Task: estimate the PBE result for cubic ordered Sn0.125Si0.875 (P-43m, no. 215) (+1% biaxial strain in the (001) plane) (remark: without LO-TO splitting).
Answer: highest optical phonon frequency at Γ 465 cm⁻¹

Q: What does PET-MAD-S 1.6 (machine-learned potential) give for rhombohedral Nb2Ti2ZrN5 (R3m, no. 160) (remark: without LO-TO splitting)?
A: The highest optical phonon frequency at Γ is 557 cm⁻¹.

Task: estimate the PET-OMat-S (machine-learned potential) result for tetragonal Zn2Ni2SbAs (P4mm, no. 99) (-0.5% uniaxial strain along [001]) (remark: without LO-TO splitting).
Answer: highest optical phonon frequency at Γ 224 cm⁻¹

Task: estimate the r2SCAN result for L21 ZnNi2Ge (remark: without LO-TO splitting).
Answer: highest optical phonon frequency at Γ 219 cm⁻¹

Q: What does r2SCAN give for orthorhombic Mo2W (Fmmm, no. 69) (remark: without LO-TO splitting)?
A: The highest optical phonon frequency at Γ is 240 cm⁻¹.

Q: What does PET-OMat-S (machine-learned potential) give for cubic ordered In0.75Ga0.25P (P-43m, no. 215) (-3.6% uniaxial strain along [110], other dimensions held) (remark: without LO-TO splitting)?
A: The highest optical phonon frequency at Γ is 334 cm⁻¹.

Q: What does LDA give for beta-NiZn (Pm-3m) (remark: without LO-TO splitting)?
A: The highest optical phonon frequency at Γ is 261 cm⁻¹.

As measured, AlN (F-43m) has a highest zone-centre phonon of 646 cm⁻¹ (film, infrared spectroscopic ellipsometry).
Task: estimate the PBE result for wurtzite AlN (remark: without LO-TO splitting).
Answer: highest optical phonon frequency at Γ 706 cm⁻¹